{"formula": "tetragonal KN3", "sg": "I4/mcm", "xc": "revPBE+D3", "E_f [eV atom⁻¹]": -0.19, "experimental value": "formation enthalpy = -1.4 kJ/mol, or -0.00363 eV/atom (298 K)"}
{"formula": "K2Zn(CN)4", "sg": "Fd-3m, no. 227", "xc": "PBE", "E_f [eV atom⁻¹]": -0.14, "experimental value": "formation enthalpy = -100 kJ/mol (298 K)"}
{"formula": "IrAs3", "sg": "Im-3", "xc": "HSE06, corrected for spin-orbit coupling", "E_f [eV atom⁻¹]": -0.57}
{"formula": "half-Heusler HfPtSn", "xc": "RPBE", "E_f [eV atom⁻¹]": -0.94}
{"formula": "Pb2MnO4", "sg": "P-421c, no. 114", "xc": "PBE+U", "E_f [eV atom⁻¹]": -1.54}
{"formula": "sulvanite Cu3NbSe4", "sg": "P-43m, no. 215", "xc": "vdW-DF-cx", "E_f [eV atom⁻¹]": -0.46}
{"formula": "SrGeO3", "sg": "Pm-3m", "xc": "LAK", "E_f [eV atom⁻¹]": -2.41}
{"formula": "Sc3CrO6", "sg": "R-3", "xc": "r²SCAN+U", "E_f [eV atom⁻¹]": -3.56}
{"formula": "orthorhombic SiS2", "xc": "revPBE+D3", "E_f [eV atom⁻¹]": -0.66, "experimental value": "formation enthalpy = -250 kJ/mol (298 K, thermochemical tables)"}
{"formula": "Cs2SnP2Se6", "sg": "P21/c, no. 14", "xc": "PBE0", "E_f [eV atom⁻¹]": -0.70}
{"formula": "LiGaS2", "sg": "Pna21", "xc": "vdW-DF3-opt2", "E_f [eV atom⁻¹]": -1.08}
{"formula": "Ni3S2", "sg": "R32", "xc": "PBE+D3", "remark": "D3 may have made this false", "E_f [eV atom⁻¹]": -0.43, "experimental value": "formation enthalpy = -216.31 kJ/mol (298 K)"}
{"formula": "ferroelectric LiTaO3", "sg": "R3c", "xc": "HSE06", "E_f [eV atom⁻¹]": -2.80, "experimental value": "formation enthalpy = -1419.2 kJ/mol, or -2.9418 eV/atom (hexagonal, 298 K)"}
{"formula": "dwornikite (NiSO4·H2O)", "xc": "rVV10", "E_f [eV atom⁻¹]": -1.20}
{"formula": "TmAu3", "sg": "Pmmn, no. 59", "xc": "OFR2", "E_f [eV atom⁻¹]": -0.76}
{"formula": "PdIn", "sg": "Pm-3m", "xc": "revPBE", "E_f [eV atom⁻¹]": -0.47, "experimental value": "formation enthalpy = -122.8 kJ/mol (powder, 320 K, liquid-tin solution calorimetry)"}
{"formula": "demicheleite-(I) (BiSI)", "sg": "Pnma, no. 62", "xc": "vdW-DF3-opt2", "E_f [eV atom⁻¹]": -0.45, "experimental value": "formation enthalpy = -116.3 kJ/mol, or -0.4018 eV/atom (powder, 298 K, decomposition pressure measurements)"}
{"formula": "LaAgSb2", "sg": "P4/nmm, no. 129", "xc": "vdW-DF3-opt2", "E_f [eV atom⁻¹]": -0.76}
{"formula": "black orthorhombic CsPbI3", "xc": "revPBE+D3", "E_f [eV atom⁻¹]": -1.01, "experimental value": "formation enthalpy = -538.9 kJ/mol (solution calorimetry in DMSO)"}
{"formula": "Sr2(VO)3(SeO3)5", "sg": "Pnma, no. 62", "xc": "B3LYP", "E_f [eV atom⁻¹]": -1.85}
{"formula": "LiNO3", "sg": "R-3c", "xc": "r²SCANh", "E_f [eV atom⁻¹]": -1.01, "experimental value": "formation enthalpy = -483.1 kJ/mol (298 K)"}
{"formula": "matlockite-type BaClF", "xc": "r²SCAN+D3", "E_f [eV atom⁻¹]": -3.70}
{"formula": "Sr2Co2O5", "sg": "Ima2", "xc": "r²SCAN0", "E_f [eV atom⁻¹]": -2.30}
{"formula": "Rb3Ta2AsS11", "sg": "Cc, no. 9", "xc": "optB86b-vdW", "E_f [eV atom⁻¹]": -0.92}